First-principles data

## ZrTiN (Pmn21, No. 31)
PBEsol results
energy of formation: -1.53 eV/atom

## Li2BiSbO6 (R3)
PBEsol results
calculated smallest direct gap: 1.251 eV

## In2GaSb3 (P3m1)
PBE results
volume: 34.4 Å³/atom

## LiNi2Tl (P63/mmc)
PBEsol results
density: 9.653 g/cm³
mean distance to the nearest neighbour: 2.462 Å
lattice constant a: 4.171 Å
lattice constant c: 7.506 Å
mean distance from the Ni site to its 11 nearest neighbours: 2.620 Å

## cubic BaMoO3, +2% biaxial strain parallel to (110)
MACE-MPA-0 (machine-learned potential) results
volume: 14.6 Å³/atom

## fluoroperovskite cesium calcium fluoride
r2SCAN+D3(BJ) results
remark: doubtful
hole mass (harmonic mean over directions): 3.561 m_e

## FeSn2 (iron distannide) (Fmmm, No. 69)
CHGNet 0.3.0 (machine-learned potential) results
volume: 19.4 Å³/atom
experiment: FeSn2 (I4/mcm): volume 18.97 Å³/atom (diffraction)

## TiNbAl4 (Amm2, No. 38)
PBEsol+SOC results
density of states within about 0.2 eV of the Fermi level: 0.635 states/eV per atom

## GaAlO3 (Cm, No. 8), -2% biaxial strain parallel to (001)
SevenNet-0+D3(BJ) (machine-learned potential) results
volume: 9.8 Å³/atom

## Cd2Mn2SeTe3 (Cm)
LDA results
net moment: 1.25 μB/atom

## Li2ScYS4 (C2/m, No. 12)
LDA results
hole mass (harmonic mean over directions): 0.770 m_e

## Ag5PS4Cl2 (Amm2, No. 38), +1.6% biaxial strain parallel to (010)
HSE06@PBE results
calculated band gap: 2.42 eV
experiment: unstrained Ag5PS4Cl2 (Amm2): optical gap 2.71 eV (at room temperature, by diffuse reflectance)

## monoclinic hafnium oxide, -0.5% biaxial strain parallel to (100)
PBE results
mean electron mass: 1.48 m_e

## CuP2SbSe6 (P-31c, No. 163)
PBE+D3(BJ) results
lattice constant a: 6.470 Å
lattice constant c: 12.88 Å
density: 5.128 g/cm³
mean distance to the nearest neighbour: 2.327 Å
shortest distance from Se to its first shell of neighbours: 2.215 Å
longest distance from Se to its first shell of neighbours: 2.215 Å

## cubic boron arsenide (F-43m, No. 216)
GW (G₀W₀@PBE) results
calculated band gap: 1.80 eV
experiment: band gap 1.82 eV (zincblende)

## Th3Tl5 (Cmcm)
PET-OMat-S (machine-learned potential) results
energy of formation: -0.16 eV/atom

## WMoN2 (Pmma)
LDA results
density of states within about 0.2 eV of the Fermi level: 0.437 states/eV per atom

## ZnSiN2 (zinc silicon nitride) (R3m, No. 160), -1.6% biaxial strain parallel to (0001)
PET-OMAD-S (machine-learned potential) results
energy relative to the unstrained cell: 7.029 meV/atom
mean in-plane stress, positive in tension: -6.765 GPa

## InGa2B3As2P4 (P1, No. 1)
PBEsol results
volume: 17.1 Å³/atom

## Sn4S5Se3 (R3m), -0.8% biaxial strain in the (0001) plane
LDA results
energy relative to the unstrained cell: 1.048 meV/atom
mean in-plane stress, positive in tension: -0.847 GPa

## ZrNbTi2O8 (C222, No. 21)
PBE results
largest spin moment on one atom: 0.238 μB

## WMoSe3Te (P3m1)
SCAN results
remark: doubtful: it includes the strain energy of another functional's geometry
energy of formation: -0.45 eV/atom

## HfVTi2O8 (P422, No. 89)
BLYP results
remark: doubtful: it includes the strain energy of another functional's geometry
energy of formation: -2.98 eV/atom

## Pd4Al3Ga (R3, No. 146)
PET-MAD-S 1.6 (machine-learned potential) results
lowest optical phonon at the zone centre (negative if imaginary): 112.0 cm⁻¹